Task: estimate the r2SCAN+rVV10 result for CaSn3S4 in Cm.
Answer: V/N 23.6 Å³ per atom

Task: estimate the r²SCAN result for La31Ti in Pm-3m (no spin).
Answer: V/N 36.0 Å³ per atom

Q: What does r2SCAN+rVV10 give for BaCu2Al3 in P6/mmm?
A: The V/N is 19.0 Å³ per atom.

Q: What does HSE give for Si5O(PO4)6 in R-3?
A: The V/N is 12.1 Å³ per atom.

Q: What does r²SCAN give for ScMnSi in Pnma?
A: The V/N is 16.6 Å³ per atom.

In the lab, Ba3Ga3TaSi2O14 (P321) shows a volume of 14.17 Å³/atom (298 K, diffraction).
Task: estimate the r²SCAN result for Ba3Ga3TaSi2O14 in P321.
Answer: V/N 14.3 Å³ per atom

Q: What does r2SCAN+rVV10 give for Pt₂LuB in P6₂22?
A: The V/N is 15.6 Å³ per atom.

Q: What does r²SCAN give for Zn₁₅AgO₁₂S₄ in Cm?
A: The V/N is 13.7 Å³ per atom.